DFT results

Calculations on K2Mg2SbBi in P4mm with PBEsol yield an elastic constant C33 of 34.69 GPa, an elastic constant C44 of 10.57 GPa, a Poisson's ratio (Hill average) of 0.242, a longitudinal speed of sound in a polycrystal of 3.263 km/s, a transverse speed of sound in a polycrystal of 1.903 km/s and an elastic Debye temperature of 197.7 K.
Calculations on Ge2Bi2S5 in P-3m1 with rVV10 yield an elastic constant C33 of 54.41 GPa, an elastic constant C44 of 25.87 GPa and a Poisson's ratio (Hill average) of 0.242.
With PBEsol, we obtain for BaHfSb2O8 in P-3m1 an elastic constant C33 of 91.21 GPa, an elastic constant C44 of 17.54 GPa, a Poisson's ratio (Hill average) of 0.332, a longitudinal speed of sound in a polycrystal of 4.178 km/s, a transverse speed of sound in a polycrystal of 2.097 km/s and an elastic Debye temperature of 268.8 K.
With PBEsol, we obtain for LaNiGe2Sn in I4mm an elastic constant C33 of 146.7 GPa, an elastic constant C44 of 35.05 GPa, a Poisson's ratio (Hill average) of 0.324, a longitudinal speed of sound in a polycrystal of 4.314 km/s, a transverse speed of sound in a polycrystal of 2.201 km/s and an elastic Debye temperature of 270.3 K.
With PBEsol, we obtain for Nb6CN2 in P312 an elastic constant C33 of 462.8 GPa, an elastic constant C44 of 147.3 GPa, a Poisson's ratio (Hill average) of 0.277, a longitudinal speed of sound in a polycrystal of 7.473 km/s, a transverse speed of sound in a polycrystal of 4.153 km/s and an elastic Debye temperature of 580.6 K.
With PBEsol, we obtain for W2MoGeC4 in P3m1 an elastic constant C33 of 432.5 GPa, an elastic constant C44 of 37.16 GPa, a Poisson's ratio (Hill average) of 0.386, a longitudinal speed of sound in a polycrystal of 5.575 km/s, a transverse speed of sound in a polycrystal of 2.399 km/s and an elastic Debye temperature of 348.6 K.
With PBEsol, we obtain for Mg2Sc2Cu3 in R-3m an elastic constant C33 of 114.9 GPa, an elastic constant C44 of 30.35 GPa, a Poisson's ratio (Hill average) of 0.319, a longitudinal speed of sound in a polycrystal of 4.934 km/s, a transverse speed of sound in a polycrystal of 2.544 km/s and an elastic Debye temperature of 327.3 K.
Calculations on TaTiSiC3 in P3m1 with PBEsol yield an elastic constant C33 of 353.5 GPa, an elastic constant C44 of 34.07 GPa, a Poisson's ratio (Hill average) of 0.350, a longitudinal speed of sound in a polycrystal of 6.564 km/s, a transverse speed of sound in a polycrystal of 3.154 km/s and an elastic Debye temperature of 457.0 K.
With PBEsol, we obtain for YCu2Ga3 in P6/mmm an elastic constant C33 of 201.2 GPa, an elastic constant C44 of 65.22 GPa, a Drude plasma energy (mean over directions) of 5.040 eV, a Drude plasma energy (in the basal plane) of 5.092 eV, a Drude plasma energy (along c) of 4.934 eV and a resistivity times mean free path, ρλ (mean over directions) of 14.84 10⁻¹⁶ Ω m².
Calculations on In2SbSe in P4/mmm with PBEsol yield an elastic constant C33 of 130.3 GPa, an elastic constant C44 of 22.86 GPa, a Poisson's ratio (Hill average) of 0.296, a longitudinal speed of sound in a polycrystal of 3.739 km/s, a transverse speed of sound in a polycrystal of 2.012 km/s and an elastic Debye temperature of 226.1 K.
With PBEsol, we obtain for BaLuCu2Ge2 in P-3m1 an elastic constant C33 of 103.7 GPa, an elastic constant C44 of 35.45 GPa, a Drude plasma energy (mean over directions) of 3.240 eV, a Drude plasma energy (in the basal plane) of 3.493 eV, a Drude plasma energy (along c) of 2.664 eV and a resistivity times mean free path, ρλ (mean over directions) of 23.21 10⁻¹⁶ Ω m².
With PBEsol, we obtain for Ba2Li3Ge in R-3m an elastic constant C33 of 12.53 GPa, an elastic constant C44 of 5.72 GPa, a Poisson's ratio (Hill average) of 0.336, a longitudinal speed of sound in a polycrystal of 2.475 km/s, a transverse speed of sound in a polycrystal of 1.232 km/s and an elastic Debye temperature of 137.1 K.
Calculations on Ga2Se2Te in R-3m with rVV10 yield an elastic constant C33 of 39.47 GPa, an elastic constant C44 of 4.37 GPa and a Poisson's ratio (Hill average) of 0.363.
With PBEsol, we obtain for CaScCu2Ge2 in P-3m1 an elastic constant C33 of 96.45 GPa, an elastic constant C44 of 40.78 GPa, a Drude plasma energy (mean over directions) of 3.566 eV, a Drude plasma energy (in the basal plane) of 3.856 eV, a Drude plasma energy (along c) of 2.903 eV and a resistivity times mean free path, ρλ (mean over directions) of 19.22 10⁻¹⁶ Ω m².
Calculations on Na2Ba in P63/mmc with PBEsol yield an elastic constant C33 of 18.25 GPa, an elastic constant C44 of 5.72 GPa, a Poisson's ratio (Hill average) of 0.229, a longitudinal speed of sound in a polycrystal of 2.715 km/s, a transverse speed of sound in a polycrystal of 1.609 km/s and an elastic Debye temperature of 150.8 K.
With PBEsol, we obtain for Hf4AsN2S in P-6m2 an elastic constant C33 of 335.6 GPa, an elastic constant C44 of 153.3 GPa, a Poisson's ratio (Hill average) of 0.265, a longitudinal speed of sound in a polycrystal of 5.299 km/s, a transverse speed of sound in a polycrystal of 2.997 km/s and an elastic Debye temperature of 407.5 K.
Calculations on In3SbSe2 in I4/mmm with PBEsol yield an elastic constant C33 of 132.0 GPa, an elastic constant C44 of 18.47 GPa, a Poisson's ratio (Hill average) of 0.307, a longitudinal speed of sound in a polycrystal of 3.684 km/s, a transverse speed of sound in a polycrystal of 1.943 km/s and an elastic Debye temperature of 219.9 K.
When HfTiCN (alloy, Fm-3m) is measured, the Poisson's ratio is 0.21 (sound velocity). Calculations on HfTiCN in I41md with PBEsol yield an elastic constant C33 of 542.8 GPa, an elastic constant C44 of 177.7 GPa, a Poisson's ratio (Hill average) of 0.205, a longitudinal speed of sound in a polycrystal of 7.383 km/s, a transverse speed of sound in a polycrystal of 4.497 km/s and an elastic Debye temperature of 669.1 K.
Calculations on AlGaS5 in I-4 with PBEsol yield an elastic constant C33 of 124.8 GPa, an elastic constant C44 of 20.38 GPa, a Poisson's ratio (Hill average) of 0.147, a longitudinal speed of sound in a polycrystal of 4.720 km/s, a transverse speed of sound in a polycrystal of 3.037 km/s and an elastic Debye temperature of 365.4 K.
With PBEsol, we obtain for SnGeSi4 in I-4m2 an elastic constant C33 of 128.2 GPa, an elastic constant C44 of 60.33 GPa, a Poisson's ratio (Hill average) of 0.233, a Vickers hardness (empirical estimate) of 7.591 GPa, a longitudinal speed of sound in a polycrystal of 6.228 km/s and a transverse speed of sound in a polycrystal of 3.674 km/s.
With r2SCAN, we obtain for YRhSi in P4/nmm an elastic constant C33 of 128.8 GPa, an elastic constant C44 of 68.88 GPa, a Poisson's ratio (Hill average) of 0.247, a longitudinal speed of sound in a polycrystal of 5.590 km/s, a transverse speed of sound in a polycrystal of 3.242 km/s and an elastic Debye temperature of 403.0 K.
Calculations on ZrAu2Al in P63/mmc with PBEsol yield an elastic constant C33 of 246.6 GPa, an elastic constant C44 of 60.24 GPa, a Poisson's ratio (Hill average) of 0.335, a longitudinal speed of sound in a polycrystal of 4.413 km/s, a transverse speed of sound in a polycrystal of 2.201 km/s and an elastic Debye temperature of 279.8 K.
Calculations on Na2CaSnCl6 in R3 with B3LYP+SOC yield an elastic constant C33 of 33.33 GPa, an elastic constant C44 of 12.00 GPa, a Poisson's ratio (Hill average) of 0.316, a longitudinal speed of sound in a polycrystal of 3.886 km/s, a transverse speed of sound in a polycrystal of 2.014 km/s and an elastic Debye temperature of 219.7 K.
Calculations on BaNbNiAs2 in I-4m2 with PBEsol yield an elastic constant C33 of 96.85 GPa, an elastic constant C44 of 34.26 GPa, a Drude plasma energy (mean over directions) of 2.452 eV, a Drude plasma energy (in the basal plane) of 2.665 eV, a Drude plasma energy (along c) of 1.959 eV and a resistivity times mean free path, ρλ (mean over directions) of 20.75 10⁻¹⁶ Ω m².